DFT results

Task: estimate the DFT-r2SCAN result for PbAl2HfO6 in P4/mmm.
Answer: volume 10.1 Å³ per atom

Task: estimate the r2SCAN+D3(BJ) result for zinc-blende CdTe (under uniaxial strain of +0.5% in the [111] direction).
Answer: volume 34.4 Å³ per atom
In the lab, unstrained CdTe (F-43m) shows a volume of 34.01 Å³/atom (diffraction).

Task: estimate the PET-OMAD-S (machine-learned potential) result for Sc2YInO6 in R3 (biaxial ε_∥ = +1%, (0001) plane).
Answer: volume 12.5 Å³ per atom

Task: estimate the SevenNet-l3i5 (machine-learned potential) result for YScFe4 in F-43m (biaxial ε_∥ = -1.5%, (001) plane).
Answer: volume 15.0 Å³ per atom

Q: What does MACE-MPA-0 (machine-learned potential) give for SrNi2As2 in I4/mmm?
A: The volume is 17.9 Å³ per atom.

Task: estimate the PBE+D3(BJ) result for TiSSe in P-3m1.
Answer: volume 19.7 Å³ per atom

Task: estimate the DFT-PBEsol result for YSc2In2N5 in Imm2 (biaxial ε_∥ = -0.8%, (001) plane).
Answer: volume 12.2 Å³ per atom

Q: What does DFT-PBEsol give for Ga2AlAs3 in I-4m2?
A: The volume is 22.8 Å³ per atom.